Calculated properties

Compound & Space group & System & Theory & Remark & Calculated electronic band gap [eV] & experiment \\
\hline
VTiSi$_2$ & Cmmm, #65 & (0 1 0) surface, 6.3-Å-thick slab & LDA & - & 0.00 & - \\
Ga2AlSbAs2 & Imm2 & - & HSE06@PBE & - & 0.81 & - \\
alpha-cristobalite GeO$_2$ & - & (0 0 1) surface, 14.4-Å-thick slab & PBE & - & 2.18 & bulk GeO2 (rutile, P42/mnm): band gap 4.68 eV \\
ZrTiO$_4$ & P2/c, #13 & (0 0 1) surface, 5.1-Å-thick slab & LDA & - & 2.55 & bulk ZrTiO4 (alloy, Pbcn): band gap 3.65 eV (diffuse reflectance at room temperature) \\
PtCuTe$_2$ & P4/mmm, #123 & - & r2SCAN & - & 0.00 & - \\
Ga$_2$SeS & P3m1, #156 & 2D sheet, 3 ML & HSE06@PBE & - & 2.13 & - \\
Zn$_2$SSe & Cm, #8 & (0 1 0) surface, 5.8-Å-thick slab & PBE0@PBE & - & 4.30 & - \\
zinc-blende GaSb & F-43m & (110) surface, 17.3 Å film & PBEsol & - & 0.40 & bulk GaSb (F-43m): band gap 0.67 eV \\
FeNiB$_2$ & Pmn2$_1$, #31 & (1 0 0) surface, 9.2-Å-thick slab & LDA & doubtful & 0.00 & - \\
tetragonal BaWO$_4$ & - & (0 0 1) surface, 12.9-Å-thick slab & PW91 & - & 4.46 & - \\
BiSbSTe$_2$ & R3m, #160 & - & HSE06 & - & 0.78 & - \\
Sb$_4$AsTe$_4$Br & Cm, #8 & 2D sheet, 2 ML & HSE06 & - & 0.49 & - \\
CoNiSbI & P3m1, #156 & (11$\bar{2}$0) surface, 5.9-Å-thick slab & PBE & - & 0.00 & - \\
PbZnO$_2$ & P4mm, #99 & 2D sheet, 4 ML & HSE06 & - & 0.84 & - \\
AuCu$_3$OS & R3m, #160 & (11$\bar{2}$0) surface, 13.1-Å-thick slab & HSE06 & - & 2.17 & - \\
Pb4Se3S & Pm-3m & - & WC & - & 0.23 & - \\
W$_4$TeS$_7$ & - & 2D sheet & PBE & doubtful: the gap is so narrow that the bands may be crossed or inverted & 0.09 & - \\
Cd$_3$ZnSe$_2$Te$_2$ & P3m1, #156 & (11$\bar{2}$0) surface, 11.1-Å-thick slab & PBE0@PBE & - & 2.58 & - \\
Al$_2$GeSiO$_7$ & Cm, #8 & (0 1 0) surface, 11.8-Å-thick slab & PBEsol & - & 2.92 & - \\
tetragonal scheelite BiVO$_4$ & I4$_1$/a, #88 & (0 0 1) surface, 11.6-Å-thick slab & PBEsol & - & 2.08 & - \\
CdZnO$_2$ & Pmn2$_1$, #31 & - & PBE & - & 0.15 & - \\
InGaSe$_2$ & R3m, #160 & 2D sheet, 2 ML & PBE0@PBE & - & 2.38 & - \\
Ni$_2$Cu$_3$ & Immm, #71 & - & PBE & - & 0.00 & - \\
Sc$_2$O$_3$ & R$\bar{3}$c, #167 & - & B3LYP & - & 6.23 & Sc2O3 (bixbyite, Ia-3): band gap 6.3 eV \\